First-principles data

HSE06 run on ZnSb2 (P4_2/ncm, #138) finished: theoretical band-gap energy = 0.00 eV
HSE06 run on ZnBeBr4 (I-4, #82) finished: theoretical band-gap energy = 5.26 eV
HSE06 with spin-orbit coupling run on KP8 (P1) finished: theoretical band-gap energy = 2.22 eV
HSE06 run on Na4HgSb2 (R-3m, #166) finished: theoretical band-gap energy = 1.27 eV
HSE06 run on Cs2GeCl4 (Cmcm, #63) finished: theoretical band-gap energy = 2.79 eV
HSE06 run on Sn5S2Br6 (C2/m, #12) finished: theoretical band-gap energy = 1.96 eV
HSE06 run on Ca3Ir(CN)3 (P6_3/m, #176) finished: theoretical band-gap energy = 1.43 eV
HSE06 run on defect stannite ZnIn2Se4 (I-42m, #121) finished: theoretical band-gap energy = 1.81 eV [experiment: ZnIn2Se4 (I-42m): band gap = 1.82 eV (film, 293 K, optical absorption)]